| compound | space group | case | method | remark | result | experiment |
|---|---|---|---|---|---|---|
| ScAgCu4 | No. 216 | - | r2SCAN | without LO-TO splitting | highest zone-center phonon frequency 318 cm-1 | - |
| FeAuBi4 | No. 10 | - | BEEF-vdW | - | calculated band gap 0.00 eV | - |
| MoCo3Si5 | No. 156 | - | r2SCAN | - | volume 13.1 Å³/atom | - |
| carbon dioxide | No. 205 | - | r2SCAN+D3(BJ) | doubtful | hole mass (harmonic mean over directions) 4.491 m_e | - |
| titanium carbide | No. 187 | lattice fixed to that of WC | PBEsol | - | density of states within about 0.2 eV of the Fermi level 0.222 states/eV per atom; mean Fermi velocity 2.805 10⁵ m/s; elastic constant C13 129.0 GPa; elastic constant C33 531.2 GPa; elastic constant C44 -60.01 GPa | - |
| Ca4Bi2O | I4/mmm | +1.5% uniaxial strain along [100] | LAK | - | hole mass (harmonic mean over directions) 0.201 m_e | - |
| Cs2PtTeO6 | No. 164 | - | r2SCAN | - | formation energy -1.33 eV/atom | - |
| Sc6S | No. 162 | - | PBEsol | - | formation energy -0.50 eV/atom | - |
| CoPdNi4 | No. 12 | +3% [100] uniaxial strain | PBEsol | - | volume 11.3 Å³/atom | - |
| V4GaS8 | F-43m | +0.75% biaxial strain in the (001) plane | PBEsol | - | density of states within about 0.4 eV of the Fermi level 0.644 states/eV per atom; energy relative to the unstrained cell 0.829 meV/atom; mean in-plane stress, positive in tension 1.147 GPa | - |
| SrAu2GeS2Se2 | No. 1 | - | HSE06 | doubtful: the cells may differ in a second way, such as a distortion that only some of them made, so their differences needn't come from the stated change | calculated band gap 2.40 eV | - |
| palladium(II) bromide | No. 205 | - | PET-OMAD-S (machine-learned potential) | - | shear modulus (Hill average) 19.38 GPa; Young's modulus (Hill average) 53.54 GPa; elastic constant C11 100.8 GPa; elastic constant C12 62.54 GPa; elastic constant C44 19.54 GPa; Poisson's ratio (Hill average) 0.382 | - |
| rutile VO2 | P42/mnm | - | r2SCAN | - | lattice constant a 4.544 Å; lattice constant c 2.837 Å; density 4.702 g/cm³; mean distance to the nearest neighbour 1.913 Å; shortest distance from O to its first shell of neighbours 1.913 Å; longest distance from O to its first shell of neighbours 1.929 Å | a = 4.555, c = 2.851 Å (rutile, metallic phase, above 340 K transition), density = 4.65 g/cm³ (C4 (rutile type)) |
| CaCoRh4P2 | No. 71 | - | PET-OMat-S (machine-learned potential) | without LO-TO splitting | highest zone-center phonon frequency 401 cm-1 | - |
| Pt10InPb | No. 47 | - | r2SCAN+rVV10 | - | calculated band gap 0.00 eV | - |
| Al5GaP5As | No. 25 | +2.25% shear, axes [001] and [010] | r2SCAN | - | mean electron effective mass 0.32 m_e | - |
| Sr2CoGe6 | No. 12 | - | PBE | - | largest spin moment on one atom 0.000 μB | - |
| NbV3 | P4/nmm | on the lattice of HfV3 | PBEsol | - | density of states within about 0.2 eV of the Fermi level 1.642 states/eV per atom; elastic constant C11 191.9 GPa; elastic constant C12 125.3 GPa; elastic constant C13 156.4 GPa; elastic constant C33 94.52 GPa; elastic constant C44 -2.27 GPa | - |
| BaRhIrSn2 | No. 119 | - | PBEsol | without LO-TO splitting | highest zone-center phonon frequency 217 cm-1 | - |
| Sr2Mg2SiGe | No. 46 | - | PBEsol | - | calculated band gap 0.00 eV | - |
| BaSrMg2Ag2 | No. 63 | - | r2SCAN | - | density of states within about 0.4 eV of the Fermi level 0.635 states/eV per atom; energy relative to the Fmm2 order 0.143 meV/atom | - |
| α-Ta2C | P-3m1 | -4.5% biaxial strain in the (10-10) plane, other dimensions held | SCAN | doubtful | mean Fermi velocity 4.438 10⁵ m/s | - |
| InB2 | No. 191 | - | WC | doubtful | refractive index at 589 nm 0.432 | - |
| Rb2SiSb2 | No. 72 | - | SevenNet-0+D3(BJ) (machine-learned potential) | - | volume 38.0 Å³/atom | - |
| KRuO3 | No. 14 | - | optB86b-vdW | doubtful | net magnetic moment 0.05 μB/atom | - |
| C3H5AuClN | No. 11 | 0.5 GPa | rVV10 | without LO-TO splitting | highest zone-center phonon frequency 3053 cm-1 | - |
| C6H4ClN3 | No. 2 | - | r2SCAN+rVV10 | - | volume 10.2 Å³/atom | volume = 10.63 Å³/atom (100 K, diffraction) |
| PdAl2 | No. 225 | - | LDA | - | volume 16.7 Å³/atom | - |
| ordered Bi2S1.5Te1.5 | No. 8 | (0001)-plane biaxial strain: +1.5% | LDA | - | mean electron effective mass 0.32 m_e | - |
| AuAgCl6 | No. 149 | (0001)-plane biaxial strain: +2.25% | HSE06 | - | calculated smallest direct gap 1.418 eV; energy relative to the unstrained cell 2.083 meV/atom; mean in-plane stress, positive in tension 0.667 GPa | - |
| TaCoNi2 | No. 38 | - | SCAN | - | density of states within about 0.2 eV of the Fermi level 0.368 states/eV per atom | - |
| UBi2O6 | No. 164 | (0001)-plane biaxial strain: +1.5% | r2SCAN | - | volume 14.1 Å³/atom | - |